Simulation summary

| compound | space group | case | method | remark | result | expt. |
|---|---|---|---|---|---|---|
| chalcopyrite lithium indium diselenide | I4̄2d | - | PBEsol | - | average volume per atom 25.9 Å3/atom | - |
| beta-silicon nitride | - | C at the N position (site 2 of 2), 1 out of 16 | SevenNet-l3i5+D3(BJ) (machine-learned potential) | - | ΔE_sub 3.83 eV | - |
| Ga₂AlAs₃ | Cm | neutral As vacancy (next to 1 Al and 3 Ga), 30-atom supercell, referenced to the pure elements | PBEsol | doubtful | defect formation energy 3.39 eV | - |
| Al2TaNbO8 | Cm | - | PBE | doubtful: it includes the strain energy of another functional's geometry | enthalpy of formation -2.63 eV atom⁻¹ | - |
| NiCu | P6̄m2 | - | PBE | - | calculated band gap 0.00 eV | - |
| ScTi₃N₄ | Pm3̄m | - | PBEsol | - | electronic DOS in a window of about ±0.4 eV centered on the Fermi energy 0.367 states/eV per atom; energy relative to the composition-weighted average of TiN and ScN in their Fm3̄m forms 28.40 meV/atom | - |
| bismuth telluride | R3̄m | - | LDA | - | average volume per atom 33.2 Å3/atom | volume = 33.95 Å³/atom (diffraction) |
| Hf₂ZrTa₃N₆ | P3m1 | S at the N position (site 6 of 6), 1 out of 24 | PBEsol | - | electronic DOS in a window of about ±0.4 eV centered on the Fermi energy 0.301 states/eV per atom | - |
| (010)-oriented Nb₂Se₃ surface | P2₁/m | 6.9 Å slab | r2SCAN+D3(BJ)-ATM | - | electronic DOS in a window of about ±0.2 eV centered on the Fermi energy 0.334 states/eV per atom | - |
| In₂AlSbAs₂ | I4̄m2 | neutral Al vacancy, (001) biaxial strain ε = -3% (indexed on the ordered crystal's axes), 30 atoms per cell | PBE+D3(BJ) | doubtful | total spin magnetic moment of the cell 0.001 Bohr magnetons; largest atomic spin magnetic moment 0.000 Bohr magnetons | - |
| MnCoSn2 | Fm-3m | (110) surface, 8.9 Å film | MACE-MPA-0 (machine-learned potential) | not the ground state | surface energy γ 0.34 J m-2 | - |
| Ta₂NbSi₆ | C222 | Al at the Si position (next to 3 Nb, 9 Si and 2 Ta), doped with 16.7% aluminum | PBEsol | - | electronic DOS in a window of about ±0.4 eV centered on the Fermi energy 0.262 states/eV per atom | - |
| Cd₂SeTe | P3m1 | Cl at the Se position, 1 out of 9 | r2SCAN | doubtful | ΔE_sub 0.54 eV | - |
| (112̄0)-oriented copper chromium disulfide surface | R3m | 6.9 Å slab | r2SCAN | - | surface energy γ 0.75 J m-2 | - |
| TeSe₂ | P4₃2₁2 | - | HSE06@PBE | - | calculated widest band gap in the vicinity of the Fermi level 0.972 eV; calculated electronic gap between occupied and empty levels 0.972 eV | - |
| diamond-cubic Ge | Fd-3m | - | PET-OMat-S (machine-learned potential) | - | average volume per atom 24.0 Å3/atom | volume = 22.64 Å³/atom (298 K, diffraction) |
| Mn4Al11 | P-1 | Co substituting for Mn (site 1 of 2), 1 in 8 | PET-OMat-S+D3(BJ) (machine-learned potential) | - | ΔE_sub -0.33 eV | - |
| NiFe | R-3m | (10-10) surface, 5.7 Å film | SevenNet-0 (machine-learned potential) | - | surface energy γ 2.18 J m-2 | - |
| (100)-oriented LiSbTe₂ surface | P4̄2₁m | 3.7 Å slab | r2SCAN | doubtful: it includes the strain energy of another functional's geometry | surface energy γ 0.37 J m-2 | - |
| Sn2GeSiO8 | Cmm2 | neutral O interstitial, 48-atom cell, from the pure elements | rev-vdW-DF2 | doubtful: it includes the strain energy of another functional's geometry | defect formation energy 2.51 eV | - |
| (110)-oriented rock-salt silver chloride surface | - | 11.9 Å slab | r2SCAN | doubtful: it includes the strain energy of another functional's geometry | surface energy γ 0.40 J m-2 | - |
| In₂Ga₄PAs₅ | Pm | - | LDA | - | calculated electronic gap between occupied and empty levels 0.042 eV | - |
| (110)-oriented Rb₄HCl₃ surface | P4/mmm | 12.9 Å slab | PBEsol | - | extent of the slab's atomic coordinates along the surface normal 9.825 angstrom; shortest interatomic distance 2.911 angstrom | - |
| SrAlGeH | P3m1 | - | r2SCAN | - | a 4.240 angstrom; c-axis lattice parameter 4.990 angstrom | a = 4.242 Å (295 K, powder X-ray diffraction) |